In the lab, AlSb (F-43m) shows a formation enthalpy of -12.44 kcal/mol (sphalerite, 298 K, extrapolated from 800 K with constant ΔCp, solid-electrolyte emf). We ran DFT-HSE06 on AlSb (F-43m) (remark: doubtful: it includes the strain energy of another functional's geometry) and found that its enthalpy of formation is -0.29 eV/atom.
We ran SevenNet-l3i5 (machine-learned potential) on triclinic FeNbVO₆ (#1) (remark: doubtful: it relaxed to a cell whose proportions differ from the given one's by over 8%) and found that its lowest Γ-point phonon frequency excluding acoustic modes (imaginary reported as negative) is 98.88 cm^-1.
We ran r2SCAN+rVV10 on MgFeF6 (R-3) (+2.4% biaxial strain in the (0001) plane, other dimensions held) and found that its DOS within ~0.2 eV of EF is 0.613 states/eV per atom, its spin polarization near the Fermi level is 100 %, its highest spin moment of any atom is 3.392 μ_B, its E_strain is 1.894 meV per atom and its mean in-plane stress (negative in compression) is 1.115 GPa.
When rhombohedral Ba₃La₄O₉ (#146) is calculated with DFT-r2SCAN, the atomic volume is 19.8 Å³/atom.
We ran DFT-PBEsol on Cd4TaNbN6 (C2) and found that its G_Hill is 33.09 GPa, its polycrystalline Young's modulus (Hill) is 91.40 GPa, its polycrystalline Poisson's ratio ν (Hill average) is 0.381, its longitudinal sound velocity vl (polycrystalline) is 4.737 km/s and its S-wave velocity of the polycrystalline material is 2.077 km/s.
We ran rVV10 on monoclinic MgOBr (#12) and found that its theoretical bandgap energy is 1.51 eV.
When tetragonal ScRhIr₂ (#123) is calculated with r2SCAN+rVV10, the atomic volume is 14.8 Å³/atom.
When Mg4CdS5 (R3m) is calculated with DFT-r2SCAN, the mass per unit volume is 2.645 g/cm³, the ⟨dNN⟩ is 2.458 angstrom, the a-axis lattice constant is 4.035 angstrom, the unit-cell edge length c is 49.41 angstrom and the mean bond length between the S site and its 4 nearest neighbours is 2.471 angstrom.
When tetragonal PtNiSi (#129) is calculated with r2SCAN-L, the atomic volume is 12.9 Å³/atom.
When WPtCd (P4/nmm) (+1.5% biaxial strain in the (001) plane) is calculated with MACE-MPA-0 (machine-learned potential), the atomic volume is 17.3 Å³/atom.
When tetragonal BeZn₂CdSe₄ (#111) is calculated with M08-HX, the theoretical bandgap energy is 4.90 eV.
Experiment gives LuCo3B2 (P6/mmm) a band gap of 0 eV (a metal, no gap). We ran DFT-HSE06 on LuCo3B2 (P6/mmm) and found that its theoretical bandgap energy is 0.00 eV.
We ran PBEsol+U on monoclinic Cu₂NiPbO₄ (#10) (remark: not the ground state) and found that its net spin moment is 0.25 μB/atom.
We ran optB88-vdW on orthorhombic AlFeO₃ (#38) (remark: not the ground state; doubtful: it includes the strain energy of another functional's geometry) and found that its enthalpy of formation is -2.13 eV/atom.
We ran DFT-PBEsol on cubic MgTiRhIn (#216) and found that its B0 is 131 GPa.
When hexagonal ZrS₂ (#186) (biaxially strained by -4.5% in the (0001) plane) is calculated with optB86b-vdW, the theoretical direct gap Eg,dir is 1.409 eV.
When trigonal Mg₆Pd₂Ga (#164) is calculated with DFT-PBEsol, the B0 is 63 GPa.
We ran r2SCAN+rVV10 on tetragonal NbIrCo₂ (#123) (biaxially strained by -0.8% in the (110) plane) and found that its atomic volume is 12.8 Å³/atom.
When monoclinic ordered Mg₀.₅Cd₀.₂₅Zn₀.₂₅O (#8) (biaxially strained by +1% in the (001) plane) is calculated with DFT-PBEsol, the ε(0) is 8.4.
In experiments on LiRhGa2 (Fm-3m), the volume is 13.55 Å³/atom (diffraction). We ran PET-OMat-S (machine-learned potential) on Heusler LiRhGa₂ and found that its atomic volume is 14.1 Å³/atom.
We ran TM on tetragonal MgCd₂S₃ (#119) and found that its theoretical bandgap energy is 1.85 eV.
When BaBSe3 (P1) is calculated with DFT-r2SCAN, the mh* (harmonic average over directions) is 1.957 m_e, the G_Hill is 10.18 GPa, the polycrystalline Young's modulus (Hill) is 26.69 GPa, the polycrystalline Poisson's ratio ν (Hill average) is 0.311 and the longitudinal sound velocity vl (polycrystalline) is 2.925 km/s.
We ran DFT-r2SCAN on cubic AlN (#216) (shear strain of +1.12% between the [110] and [001] directions) and found that its E_strain is 0.813 meV per atom and its stress in shear is 2.224 GPa.
When rhombohedral K₃ScCl₆ (#148) (under uniaxial strain of +1.6% in the [0001] direction) is calculated with DFT-r2SCAN, the E_strain is 0.422 meV per atom and the σ_uniaxial (tensile > 0) is 0.278 GPa.